In the lab, TiCu3LiS4 (P-43m) shows a = 5.506 Å (single crystal, 293 K, single-crystal X-ray diffraction). At the HSE06+D3 level, TiCu3LiS4 (space group P-43m) shows a lattice parameter a of 5.395 Å. When Cs2SnI6 (Fm-3m) is measured, a = 11.628 Å (cubic vacancy-ordered perovskite, powder XRD). According to PBEsol, cesium hexaiodostannate (Cs2SnI6) (space group Fm-3m) has a lattice parameter a of 11.552 Å. In the lab, CaMoO4 (I41/a) shows a bulk modulus of 80.17 GPa (tetragonal, single crystal, 298 K, Hill average of single-crystal constants, adiabatic, ultrasonic pulse). According to optB88-vdW, scheelite-type calcium molybdate has a bulk modulus B0 of 83 GPa. At the r2SCAN level, In2Eu3P4 (space group Pnnm) shows an energy of cohesion of 3.84 eV atom⁻¹. Experimentally, Ag3PO4 (P-43n) has a formation enthalpy of -988.31 kJ/mol. According to r2SCAN+D4, cubic silver orthophosphate has a formation energy from the elements of -1.25 eV atom⁻¹. At the PBE0 level, copper cobalt tin sulfide (Cu2CoSnS4) (space group I-42m) shows a formation energy from the elements of -0.58 eV atom⁻¹. Experimentally, CdSiP2 (I-42d) has a Debye temperature of 282 K (chalcopyrite). At the rVV10 level, cadmium silicon phosphide chalcopyrite shows a longitudinal velocity of sound of 5.72 km s⁻¹, a transverse elastic wave velocity of 3.18 km s⁻¹ and a θD of 373 K. According to LDA, alpha-bismuth niobate (remark: of the electrons alone, at long wavelengths) has a refraction index of 2.52 and a birefringence Δn of 0.121. According to LAK, NdScO3 (space group Pnma) has a bulk modulus B0 of 170 GPa. When BiSeI (Pnma) is measured, the smallest direct gap is 1.39 eV (film, room-temperature photoluminescence peak). According to HSE06, corrected for spin-orbit coupling, bismuth selenoiodide (BiSeI) (space group Pnma) (remark: it relaxed far from the starting structure) has a theoretical Eg (direct) of 1.41 eV. Experimentally, BiVO4 (monoclinic scheelite) has a static permittivity of 68 (ceramic, at microwave frequency). At the r2SCAN level, tetragonal scheelite BVO (space group I41/a) (remark: with the DFT code's ε∞) shows a static relative permittivity of 68.0. Measurements on CuSCN (phase not stated) find a band gap of 3.4 eV (p-type). According to revPBE+D3, α-copper(I) thiocyanate has a theoretical band-gap energy of 2.32 eV. According to vdW-DF3-opt2, C15 Fe2Y has a formation energy from the elements of -0.10 eV atom⁻¹. According to optB86b-vdW, NiYGe3 (space group Cmmm) has an atomic volume of 17.9 Å3/atom. At the PBE level, AuLa (space group Pnma) shows an atomic volume of 27.9 Å3/atom. Experimentally, SrTe (Fm-3m) has a bulk modulus of 40 GPa (powder, high-pressure X-ray diffraction). At the optB88-vdW level, rock salt strontium telluride (space group Fm-3m) shows a bulk modulus B0 of 35 GPa.